(11-20) GaAl2P3 surface in P3m1, 3.9 Å film by revPBE => electron affinity (EA) 3.51 eV
LiBeAs in P4/nmm by PBEsol => cell volume per atom 14.3 Å3/atom; vs expt.: volume 14.57 Å³/atom (diffraction)
TiSi in Cmmm, neutral Si-on-Ti antisite, 32-atom cell by PBE => D(E) averaged from about 0.4 eV below to about 0.4 eV above E_F 0.588 states/eV per atom
Au4CoCuSn2 in I4mm by SevenNet-l3i5 (machine-learned potential) (remark: doubtful: the cell and its end members may not have kept one structure) => ΔE_mix vs. P4mm Au2CuSn and P4mm Au2CoSn 1.068 meV per atom
(11-20) HfSiC2 surface in P63mc, 8.4 Å film by HSE06@PBE => theoretical minimum direct band gap 1.256 eV
ordered Cd0.25Zn0.75O in P3m1 by HSEsol => theoretical VBM–CBM gap 1.59 eV; vs expt.: Cd0.25Zn0.75O (alloy, P63mc): band gap 2.46 eV (film, near-band-edge luminescence)
beta-LiGaO2 by r2SCAN => average electron effective mass 0.42 m₀
ordered MgSn0.25Si0.75N2 in C2, Ga incorporated on the Si sublattice (GaSi) (site 2 of 2), 1 in 6 by PBE => total magnetization of the cell 0.988 μB, maximum site-projected spin moment 0.101 μB
rhombohedral Bi2Te3 in R-3m, sheet, 1 layer by PBEsol (remark: doubtful: it includes the strain energy of another functional's geometry) => formation energy per atom -0.17 eV/atom
LaCuSb2 in P4/nmm, neutral missing La atom (VLa), 32-atom cell by r2SCAN => D(E) averaged from about 0.4 eV below to about 0.4 eV above E_F 0.343 states/eV per atom
Al4SnO8 in C2/m, neutral O vacancy (next to 1 Al), 26-atom cell by PBEsol => theoretical max. energy gap near E_F 2.199 eV, theoretical HOMO-LUMO gap 2.199 eV
2H-Si0.5Ge0.5 by PBEsol => formation energy per atom 0.03 eV/atom
ordered Mg1.5Zn0.5SiO4 in P-3m1 by PBEsol => formation energy per atom -2.64 eV/atom
ZrSiC2 in P63mc by PBE => average electron effective mass 0.52 m₀
EuGe2-type CaSi2 in P-3m1, neutral missing Ca atom (VCa), 27-atom cell, Ca-rich by PBEsol => E_form 2.65 eV
Ga2AlPAs2 in Imm2 by HSE06@PBE => theoretical max. energy gap near E_F 1.813 eV, theoretical HOMO-LUMO gap 1.813 eV